{"formula": "magnesium gold bismuth antimonide Mg4AuBi2Sb3", "sg": "Pm", "case": "+1.2% uniaxial strain along [100]", "xc": "GGA-PBE", "computed band gap [eV]": 0.00}
{"formula": "indium(III) oxide (In2O3)", "sg": "P-3m1", "case": "on the lattice of Gd2O3", "xc": "GGA-PBEsol", "computed band gap [eV]": 0.00, "measured": "unstrained In2O3 (bixbyite, Ia-3): band gap 2.7 eV (indirect, from optical absorption, approximate)"}
{"formula": "indium aluminum nitride InAlN2", "sg": "P3m1", "case": "+1.5% uniaxial strain along [0001]", "xc": "PBE0", "computed band gap [eV]": 2.63, "measured": "Al0.5In0.5N (alloy, wurtzite, P63mc): optical gap 2.56 eV (film, sputtered on sapphire, degenerate n-type 10^20-10^21 cm-3, Burstein-Moss shifted)"}
{"formula": "Sr2FeVO6", "sg": "P4/mmm", "case": "on the lattice of Ca2FeVO6", "xc": "GGA-PBE", "computed band gap [eV]": 0.00}
{"formula": "lead metastannate (PbSnO3)", "sg": "P4mm", "xc": "HSEsol", "computed band gap [eV]": 2.42, "measured": "PbSnO3 (Fd-3m): band gap 2.8 eV (powder, UV-vis diffuse reflectance)"}
{"formula": "gallium aluminum nitride GaAlN2", "sg": "R3m", "case": "+2% biaxial strain in the (0001) plane", "xc": "GGA-PBE", "computed band gap [eV]": 2.31}
{"formula": "sodium cadmium germanide Na2CdGe", "sg": "F-43m", "xc": "GGA-PBE", "computed band gap [eV]": 0.00}
{"formula": "Y3Si6N11", "sg": "P4bm", "xc": "r²SCAN", "computed band gap [eV]": 3.50}
{"formula": "monoclinic zirconium dioxide", "xc": "HSE06@PBE", "computed band gap [eV]": 5.56, "measured": "band gap 5.3 eV"}
{"formula": "indium gallium aluminum phosphide InGa4AlP6", "sg": "P3m1", "case": "on the lattice of InGa4AlAs6", "xc": "r²SCAN", "computed band gap [eV]": 0.99}
{"formula": "NbK2SbO6", "sg": "Fm-3m", "xc": "PBE0@PBE", "computed band gap [eV]": 4.58}
{"formula": "SnGe3Se4", "sg": "Pm", "case": "+2.25% shear strain between [010] and [001]", "xc": "LAK", "computed band gap [eV]": 0.89}